| Compound | Space group | System | Theory | Remark | Result | observed |
|---|---|---|---|---|---|---|
| ScBiS$_3$ | Pnma | - | r²SCAN+rVV10 | - | magnetic moment 0.00 μB/atom | - |
| ZnSc$_4$S$_2$ | Cmcm | - | r²SCAN | - | volume 19.6 Å³/atom | - |
| m-lanthanum vanadate | - | - | r²SCAN | - | Debye mean of the sound speeds 3.20 km/s; highest sound speed in any direction 6.65 km/s; lowest sound speed in any direction 2.27 km/s; acoustic impedance of a polycrystal 28.6 MRayl; least lattice thermal conductivity at 300 K by Cahill's model 0.97 W/(m K) | - |
| Pb$_3$ZnLa$_5$ | P6$_3$/mcm | - | r²SCAN | - | bulk modulus 48 GPa | - |
| SnMnCd$_2$O$_6$ | R3 | - | r²SCAN | - | volume 12.1 Å³/atom | - |
| Ga2SiTe | I-42d | - | Boltzmann equation in r²SCAN | - | share of the lattice thermal conductivity that is tunnelling between modes at 300 K by the Boltzmann equation in r2SCAN 0.86 %; ratio of the best direction's lattice thermal conductivity to the worst's at 300 K by the Boltzmann equation in r2SCAN 1.12; lattice thermal conductivity in its worst direction at 300 K by the Boltzmann equation in r2SCAN 10.89 W/(m K); mean width of the phonons, as a share of their frequency, at 300 K by the Boltzmann equation in r2SCAN 0.58 %; mean lattice thermal conductivity in r2SCAN at 300 K 11.8 W/(m K) | - |
| Bi$_3$B$_5$O$_{12}$ | Pnma | - | HSE06+D3 | - | calculated band gap 4.80 eV | - |
| Mg2GaSbN4 | Pmn21 | - | r²SCAN | - | magnetic moment 0.00 μB/atom | - |
| Zr3Be2B4 | C2/m | - | r²SCAN | - | density 5.52 g/cm³; energy above competing phases 12 meV/atom; cohesive energy 6.28 eV/atom; states at Fermi level 0.29 per eV per atom | - |
| NiBiSe(201) | P2$_1$3 | - | r²SCAN | - | surface energy 0.53 J/m2 | - |
| CaBa$_2$P$_2$ | Cmc2$_1$ | temperature: 300 | HSE | - | lattice thermal conductivity in its best direction at 300 K by the Boltzmann equation in HSE06 2.19 W/(m K); mean lattice thermal conductivity with one isotope of each element at 300 K by the Boltzmann equation in HSE06 1.82 W/(m K); share of the heat-carrying phonons' scattering that is by four-phonon collisions at 300 K by the Boltzmann equation in HSE06 6.7 %; free path beyond which half of the heat is carried at 300 K by the Boltzmann equation in HSE06 42.3 nm; lattice thermal conductivity along a at 300 K by the Boltzmann equation in HSE06 2.19 W/(m K); lattice thermal conductivity along b at 300 K by the Boltzmann equation in HSE06 1.58 W/(m K) | - |
| indium monotelluride | R3m | - | r²SCAN | - | electronic permittivity by r2SCAN 9.16 | - |
| Bi$_2$Te$_2$S | R$\bar{3}$m | - | r²SCAN+rVV10 | - | lattice thermal conductivity in its best direction at 300 K by the Boltzmann equation in r2SCAN 2.72 W/(m K) | - |
| MnCuKSe$_3$(210) | P2$_1$/m | - | r²SCAN | - | work function 4.67 eV | - |
| NbPt2 | Immm | - | GGA-PBEsol | - | volume 15.5 Å³/atom | volume 15.60 Å³/atom (diffraction) |
| CdMg$_2$O$_3$ | Cmc2$_1$ | temperature: 300, mass of: Cd, mass: 24.3 | Boltzmann equation in r²SCAN, with Cd's mass set to 24.3 | - | share of the lattice thermal conductivity that is tunnelling between modes at 300 K by the Boltzmann equation in r2SCAN, with one element's mass changed 1.47 %; share of the heat-carrying phonons' scattering that is by four-phonon collisions at 300 K by the Boltzmann equation in r2SCAN, with one element's mass changed 7.7 %; free path beyond which half of the heat is carried at 300 K by the Boltzmann equation in r2SCAN, with one element's mass changed 55.1 nm; lattice thermal conductivity along a at 300 K by the Boltzmann equation in r2SCAN, with one element's mass changed 29.94 W/(m K); lattice thermal conductivity along b at 300 K by the Boltzmann equation in r2SCAN, with one element's mass changed 33.41 W/(m K); lattice thermal conductivity along c at 300 K by the Boltzmann equation in r2SCAN, with one element's mass changed 42.44 W/(m K) | - |
| SnZnCuAgSe$_4$(110) | I$\bar{4}$ | - | r²SCAN | may be polar | surface energy 0.43 J/m2 | - |
| Ga$_2$InTe$_3$ | C2/m | - | HSE | - | magnetic moment 0.00 μB/atom | - |
| Bi2FeO6 | P21/m | - | r²SCAN | - | calculated band gap 1.21 eV | - |
| Sc3NbO | Pm-3m | (210) surface | r²SCAN | - | work function 3.31 eV | - |
| NiY$_3$Ge$_2$ | Pnma | - | GGA-PBEsol | - | formation energy -0.86 eV/atom | - |
| Zn$_2$Y$_3$Pr | P2$_1$/m | - | r²SCAN, from the optical spectrum | - | plasma energy of the free electrons 1.46 eV | - |
| orthorhombic magnesium tin nitride | - | - | HSE | - | volume 13.8 Å³/atom | - |
| Bi$_2$SeS$_2$ | R$\bar{3}$m | - | AMSET without the carriers' screening of phonons (r²SCAN's bands fitted to HSE06's, with spin-orbit coupling) | - | share of polar phonons in the pure crystal's scattering of holes at 600 K 87 %; ratio of the best axis's peak power factor with holes at 600 K by AMSET to the worst axis's at that doping 1.1; peak power factor with holes at 600 K by AMSET along the best axis 15.8 μW/(cm K²); conductivity with 10¹⁹ holes per cm³ at 600 K by AMSET 10 S/cm; mobility with 10¹⁹ holes per cm³ at 600 K by AMSET 6 cm²/(V s) | - |